DFT results

Within r2SCAN+D3(BJ), rhombohedral InSe is found to have a lowest optical phonon frequency at Γ (imaginary shown as negative) of 40.55 1/cm, a directionally averaged lattice thermal conductivity κ$_L$ at 300 K of 8.717 W/(m K), a phonon thermal conductivity κ$_{ph}$ in the plane normal to c at 300 K of 12.31 W/(m K), a κ$_{ph}$ ∥ c at 300 K of 1.534 W/(m K) and a Tr(κ$_L$)/3 at 300 K with zero isotopic mass variance of 8.899 W/(m K). Experimentally, it has a thermal conductivity of 8.5 W/(m K) (γ, in the basal plane), a thermal conductivity of 10.42 W/(m K) (γ, in the basal plane) and a thermal conductivity of 0.76 W/(m K) (along c, 295 K, time-domain thermoreflectance). ClScSe in Pmmn was studied in MS2, where its calculated E$_g$ equals 1.71 eV. Within WC, AsNaS$_2$ in C2/c is found to have a calculated lowest direct band-gap energy E$_{dir}$ of 1.182 eV. Measurements on AsNaS2 (P21/c) find a band gap of 2.23 eV. CrN$_6$Ti$_3$V$_2$ in C2/m was studied in r2SCAN+rVV10, where its volume equals 9.2 Å3/atom. KSbSn in R3m was studied in PBEsol, where its c$_{13}$ equals 12.30 GPa, its c$_{33}$ equals 36.57 GPa, its c$_{44}$ equals 13.28 GPa, its ν (Hill average) equals 0.243, its longitudinal sound speed in the polycrystalline material equals 3.151 km s⁻¹ and its aggregate shear-wave velocity V$_S$ equals 1.836 km s⁻¹. FeGeN$_2$ in P6$_3$/mmc was studied in SCAN, where its density of states within about 0.2 eV of the Fermi energy equals 0.394 states/eV per atom, its spin polarization near the Fermi level equals -24.96 % and its largest on-site spin moment equals 1.704 Bohr magnetons. CSe$_2$ in R-3c was studied in B3LYP, where its calculated lowest direct band-gap energy E$_{dir}$ equals 3.481 eV. AlC$_2$MoNb$_2$ in P6$_3$mc was studied in PET-OMAD-S (machine-learned potential), where its E$_{form}$ equals -0.48 eV atom⁻¹.